Simulation summary

## Lu2MgS4 [Fd-3m]
PBE results
bulk modulus: 65 GPa

## orthorhombic BiIr4As3 [Imm2]
r2SCAN results
bulk modulus: 185 GPa

## tetragonal Ni2CoV [I4/mmm], NM calculation
r2SCAN results
bulk modulus: 250 GPa

## V4C3 [R-3m]
r2SCAN results
bulk modulus: 273 GPa

## LiMg2F5 [Cc]
r2SCAN results
bulk modulus: 77 GPa

## IrGe [Pnma]
r2SCAN results
bulk modulus: 186 GPa

## tetragonal Cu2YC2 [I4/mmm]
r2SCAN results
bulk modulus: 98 GPa

## C15 Co2Zr [Fd-3m]
PBE results
bulk modulus: 159 GPa
experiment: bulk modulus 153 GPa

## trigonal SnZr2S6 [P-31m]
r²SCAN+rVV10 results
bulk modulus: 35 GPa

## Ag2HgSnSe4 [Pc]
r²SCAN+rVV10 results
bulk modulus: 48 GPa

## cubic ZnNi2Ge [Fm-3m]
r2SCAN results
bulk modulus: 177 GPa

## tetragonal Au2SrO4 [I41/a]
r2SCAN results
bulk modulus: 109 GPa

## orthorhombic Li5OCl3 [Cmcm], NM calculation
r2SCAN results
bulk modulus: 41 GPa

## monoclinic NaB2F7 [C2]
PBE results
bulk modulus: 5 GPa

## hexagonal TaP [P-6m2]
PBE results
bulk modulus: 202 GPa
experiment: TaP (I41md): bulk modulus 225 GPa (synchrotron XRD in a diamond anvil cell)

## tetragonal Zn6Pt2Ni4Sr3 [I4/mmm]
r²SCAN+rVV10 results
bulk modulus: 88 GPa

## RbAlGe2O6 [Cmcm]
r²SCAN+rVV10 results
bulk modulus: 79 GPa

## orthorhombic CaNaAs [Pnma]
r²SCAN+rVV10 results
bulk modulus: 29 GPa

## monoclinic Ba2TaO6B [P21]
r2SCAN results
bulk modulus: 99 GPa

## PrSF [P4/nmm]
PBE results
bulk modulus: 96 GPa

## hexagonal PdMgSi [P-62m]
r2SCAN results
bulk modulus: 118 GPa

## C49 TiSi2 [Cmcm]
PBE results
bulk modulus: 130 GPa
experiment: TiSi2 (Fddd): bulk modulus 148.9 GPa (single crystal, Hill average of Nakamura's measured elastic constants)

## hexagonal Fe3TaB2 [P6/mmm], NM calculation
r2SCAN results
bulk modulus: 304 GPa

## tetragonal Os2Re2PrB4 [P-4]
PBE results
bulk modulus: 253 GPa

## monoclinic Sr2As2O7 [C2/m]
r²SCAN+rVV10 results
bulk modulus: 75 GPa

## orthorhombic Li5NI2 [Immm]
r²SCAN+rVV10 results
bulk modulus: 26 GPa

## TiAl2 [Cmmm]
PBE results
bulk modulus: 109 GPa

## orthorhombic PdNiGe2 [Pmn21]
r2SCAN results
bulk modulus: 141 GPa

## tetragonal FeLaGe3 [I4mm], NM calculation
r2SCAN results
bulk modulus: 101 GPa

## TlCuS [Pnma]
r²SCAN+rVV10 results
bulk modulus: 27 GPa

## V2MoSnH [Ama2]
r2SCAN results
bulk modulus: 192 GPa

## tetragonal Pt8V [I4/mmm]
PBE results
bulk modulus: 250 GPa